Compound	Space group	System	Functional	Remark	Result	lab value
Pr2SnPb2	P4/mbm	-	PET-OMat-S (machine-learned potential)	-	volume 32 Å³/atom	-
HgZn7SeTe7	Pm, #6	under uniaxial strain of +1% in the [001] direction	PET-OMat-S (machine-learned potential)	-	energy relative to the unstrained cell 0.683 meV/atom; uniaxial stress, positive in tension 0.738 GPa	-
SnWO5	Pmn2_1, #31	-	DFT (PBE)	-	hole mass (harmonic mean over directions) 2.473 m_e	-
rock-salt MnTe	Fm-3m, #225	-	DFT (PBE)	not the ground state	net moment 2.2 μB/atom	-
K3Li3Bi2	P-6m2	-	DFT (PBEsol)	-	energy of formation -0.3 eV/atom	-
MgCu6Zn	P4/mmm, #123	(110) biaxial strain, ε = +1.6%	CHGNet 0.3.0 (machine-learned potential)	-	volume 13 Å³/atom	-
ScNbO2	R-3m	-	MACE-MPA-0 (machine-learned potential)	without LO-TO splitting	top optical phonon 422 cm-1	-
YNbSe2Te2	P-6m2, #187	-	PBE+D3(BJ)	-	energy of formation -0.8 eV/atom	-
Sm3Co8Sn4	P6_3mc, #186	-	DFT (PBE)	-	volume 18 Å³/atom	-
Ti4CN3	Cmmm, #65	-	DFT (PBE)	-	volume 10 Å³/atom	-
CdZn3O4	P3m1, #156	(0001) biaxial strain, ε = +0.75%	DFT (PBE)	-	computed band gap 0.2 eV	CdZn3O4 (alloy, P63mc): band gap 2.46 eV (film, near-band-edge luminescence)
MgZn3O4	P3m1	-2% uniaxial strain along [0001]	DFT (PBE)	-	energy relative to the unstrained cell 2.044 meV/atom; uniaxial stress, positive in tension -2.464 GPa	-